- BiSb7Te12 in R3m: PBE+D3(BJ) theoretical band gap Eg 0.00 eV
- KAgSeO6 in P312, at 12 GPa: GGA-PBE density 4.663 g/cm^3, average nearest-neighbor distance 1.893 Å
- SnGe2Si3N8 in Pm, at 5 GPa: SCAN CBM effective mass 0.38 m₀
- Al2Cu in P-3m1: GGA-PBEsol V/N 14.4 Å^3/atom [expt.: Al2Cu (I4/mcm): volume 14.96 Å³/atom (diffraction)]
- CsCl-type ruthenium aluminide: r2SCAN+rVV10 V/N 13.2 Å^3/atom [expt.: volume 13.39 Å³/atom (diffraction)]
- NiAs-type CrTe in P63/mmc: GGA-PBE (remark: not the ground state) V/N 22.0 Å^3/atom [expt.: volume 21.31 Å³/atom (diffraction)]
- RuNi3GeSi3 in Pm: GGA-PBE density of states N(E) averaged over approximately EF ± 0.2 eV 0.260 states/eV per atom
- MoAlB MAB phase in Cmcm: SevenNet-l3i5 (machine-learned potential) V/N 11.7 Å^3/atom [expt.: volume 11.61 Å³/atom (diffraction)]